First-principles data

## Co3NiCu3Hg (space group P-6m2, no. 187), cell parameters taken from Co3NiCu3Zn
DFT-PBEsol results
magnetic moment: 0.60 μB per atom

## TiSiC2 (space group P63mc)
DFT-PBE results
formation energy: -0.10 eV per atom

## Cu2Al3 (space group P-3m1)
PET-OMat-S (machine-learned potential) results
lowest optical phonon at the zone centre (negative if imaginary): 118.5 cm⁻¹

## ordered W0.5Mo0.5S0.25Se1.75 (space group P3m1, no. 156), (0001) biaxial strain, ε = -0.5%
PBE+D3(BJ) results
calculated smallest direct gap: 1.311 eV

## Ag5InSn2 (space group Pmm2, no. 25), pressure: 4 GPa
DFT (LDA) results
density of states within about 0.2 eV of the Fermi level: 0.249 states/eV per atom

## wurtzite InSb, uniaxial strain ε = +2.4% along [1-100]
PET-OMat-S (machine-learned potential) results
volume: 36.9 Å³ per atom
expt.: unstrained InSb (F-43m): volume 33.85 Å³/atom (diffraction)

## TiTaSi4 (space group Amm2), -0.75% biaxial strain in the (001) plane
DFT (LDA) results
density of states within about 0.2 eV of the Fermi level: 0.415 states/eV per atom
energy relative to the unstrained cell: 1.688 meV/atom
mean in-plane stress, positive in tension: -2.686 GPa

## ZnTe
DFT-r2SCAN results
hole mass (harmonic mean over directions): 0.226 m_e
melting point: 1429 K
expt.: hole mass 0.68 m_e (zincblende, 300 K), melting point 1295 °C, or 1568 K (maximum melting point)

## Fe7Pd (space group Cmmm, no. 65)
DFT-PBE results
density of states within about 0.2 eV of the Fermi level: 0.925 states/eV per atom
spin polarisation near the Fermi level: 5.17 %
largest spin moment on one atom: 2.683 μB

## Ruddlesden-Popper K3Ni2F7
PBE+U results
lattice constant a: 4.065 Å
lattice constant c: 21.32 Å
expt.: a = 4.015, c = 21.073 Å (Sr3Ti2O7 type)

## HfTa2CN2 (space group P3m1)
SevenNet-0 (machine-learned potential) results
volume: 11.3 Å³ per atom

## CsBiF4 (space group R-3m)
mBJ results
electron effective mass: 1.28 electron masses